## matlockite-type BaFI (P4/nmm), +0.8% uniaxial strain along [100]
DFT (PBEsol) results
remark: doubtful
hole mass (harmonic mean over directions): 0.860 m_e

## As4 Cr3 Ru1 (P2/m)
MACE-MPA-0 (machine-learned potential) results
volume: 16.4 Å³ per atom

## rock-salt carborundum, +2% biaxial strain in the (001) plane
DFT (PBEsol) results
lowest optical phonon at the zone centre (negative if imaginary): 296.1 cm⁻¹

## lithium sulphide (Fm3̄m), on the lattice of Li2Se
PBE+D4 results
bulk modulus: 22 GPa
observed: unstrained Li2S (Fm-3m): bulk modulus 52 GPa

## Ge1 Hf2 O8 Ti1 (Pmm2), on the lattice of Hf2ZrTiO8
HSE06 hybrid DFT results
calculated band gap: 2.40 eV

## Ba2 O9 Sr1 Zr3 (Cmmm), at 5 GPa
PET-OMat-S (machine-learned potential) results
volume: 14.5 Å³ per atom

## Ag2CrTa6O18 (C2/m)
PBE+U results
magnetic moment: 0.07 μB per atom

## Al1 Ga1 Ni2 (P4/mmm), +2% biaxial strain in the (110) plane
DFT-LDA results
volume: 11.5 Å³ per atom

## CuSn3O4 (P4mm), +1% biaxial strain in the (001) plane, other dimensions held
rev-vdW-DF2 results
mean distance to the nearest neighbour: 2.148 Å
shortest distance from Sn to its first shell of neighbours: 2.248 Å
longest distance from Sn to its first shell of neighbours: 2.269 Å

## Cd1 P1 Te3 (R3̄), +3.6% shear strain between [1-100] and [11-20]
rev-vdW-DF2 results
mean distance to the nearest neighbour: 2.538 Å
shortest distance from Te to its first shell of neighbours: 2.477 Å
longest distance from Te to its first shell of neighbours: 2.494 Å

## scandium orthoaluminate (R32), -1% biaxial strain in the (0001) plane
PET-OMAD-S+D3(BJ) (machine-learned potential) results
volume: 9.8 Å³ per atom
observed: unstrained ScAlO3 (Pnma): volume 9.30 Å³/atom (diffraction)

## BiPSeTe2, sheet
DFT (PBE) results
mean distance to the nearest neighbour: 2.881 Å
height between the outermost atoms: 6.878 Å
lattice constant a: 4.080 Å
mean distance from the P site to its 6 nearest neighbours: 2.791 Å

## samarium monosulphide (Fm3̄m), -1% uniaxial strain along [110]
WC results
magnetic moment: 2.92 μB per atom

## Al3AsS3 (R3m)
DFT (PBEsol) results
formation energy: -0.12 eV per atom

## Bi2 S1 Se1 Te1, atomically thin sheet, +1.5% biaxial strain in its plane
PET-OMat-S (machine-learned potential) results
remark: without LO-TO splitting
highest zone-center phonon: 203 cm⁻¹

## In3 P1 Sb2 (I4/mmm), -0.8% uniaxial strain along [100]
r2SCAN meta-GGA results
calculated band gap: 0.00 eV

## C4 Pt1 Sn1 Ta4 (P3m1)
DFT (PBEsol) results
formation energy: 0.13 eV per atom

## Mo1 Te4 V1 (P6̄m2), -0.75% biaxial strain in the (0001) plane
rev-vdW-DF2 results
density of states within about 0.2 eV of the Fermi level: 0.307 states/eV per atom
spin polarisation near the Fermi level: -17.74 %
largest spin moment on one atom: 0.851 μB
energy relative to the unstrained cell: 1.151 meV/atom
mean in-plane stress, positive in tension: -0.971 GPa

## NaPF4 (R-3m)
r2SCAN meta-GGA results
volume: 11.8 Å³ per atom

## Ge1 Hf1 Nb1 O8 Zr1 (I4̄)
MACE-MPA-0 (machine-learned potential) results
elastic constant C44: 37.58 GPa

## As2 Ba1 Ni2 O8 (R3̄)
PBE+U results
volume: 13.4 Å³ per atom
observed: volume 12.82 Å³/atom (diffraction)

## C2 Nb1 W1 (Pmm2)
AM05 results
density of states within about 0.2 eV of the Fermi level: 0.629 states/eV per atom
mean Fermi velocity: 3.614 10⁵ m/s

## rock-salt scandium monophosphide (Fm3̄m)
DFT-LDA results
density of states within about 0.2 eV of the Fermi level: 0.134 states/eV per atom

## Sc2GaN3 (P-3m1), +2.4% biaxial strain in the (0001) plane, other dimensions held
PBEsol0 results
calculated band gap: 2.53 eV